Computed values

[DFT-HSE06] MgZn2BeS4 (I-42m, tetragonal): calculated smallest valence-to-conduction band separation at the same k-point = 4.23 eV
[DFT-r2SCAN] HgZn2Sb3 (P2_1/c, monoclinic): calculated smallest valence-to-conduction band separation at the same k-point = 0.33 eV
[HSEsol] SrSm2Se4 (I-42d, tetragonal) (remark: 4f levels left out): calculated smallest valence-to-conduction band separation at the same k-point = 2.44 eV, calculated band gap with SOC = 2.26 eV
[DFT-HSE06] Sn2SeS (Pmc21): calculated smallest valence-to-conduction band separation at the same k-point = 1.54 eV, density ρ = 5.42 g/cm³, E_hull (compound itself excluded from the hull) = 5 meV atom⁻¹
[DFT-HSE06] SiP (R3m, rhombohedral): calculated smallest valence-to-conduction band separation at the same k-point = 2.67 eV; vs expt.: SiP (Cmc21): band gap 1.71 eV
[DFT-HSE06] BaAuScTe3 (Cmcm, orthorhombic): calculated smallest valence-to-conduction band separation at the same k-point = 1.19 eV
[DFT-r2SCAN] BaZn(BO3)F (P-6): calculated smallest valence-to-conduction band separation at the same k-point = 4.82 eV
[DFT-HSE06] Pb2TeI2 (R-3m): calculated smallest valence-to-conduction band separation at the same k-point = 2.00 eV, calculated band gap with SOC = 1.08 eV
[DFT-HSE06] CaMgAu4O8 (I-4, tetragonal): calculated smallest valence-to-conduction band separation at the same k-point = 3.13 eV
[DFT-HSE06] PbCm2S4 (I-42d, tetragonal): calculated smallest valence-to-conduction band separation at the same k-point = 3.00 eV, density ρ = 8.66 g/cm³, E_hull (compound itself excluded from the hull) = 39 meV atom⁻¹
[DFT-HSE06] RhSCl (P-3m1, trigonal): calculated smallest valence-to-conduction band separation at the same k-point = 2.46 eV
[DFT-r2SCAN] LiAlH4 (Cmmm): calculated smallest valence-to-conduction band separation at the same k-point = 4.41 eV
[DFT-HSE06] NaHTe (P2_1/m, monoclinic): calculated smallest valence-to-conduction band separation at the same k-point = 2.95 eV
[DFT-HSE06] RbBaYWO6 (P4_2/mmc, tetragonal): calculated smallest valence-to-conduction band separation at the same k-point = 3.89 eV
[DFT-HSE06] TlAgZn2As2S6 (I-42m, tetragonal): calculated smallest valence-to-conduction band separation at the same k-point = 2.26 eV
[DFT-HSE06] Tl3ZrSnSe4I (P2_1, monoclinic): calculated smallest valence-to-conduction band separation at the same k-point = 1.97 eV, calculated band gap with SOC = 1.61 eV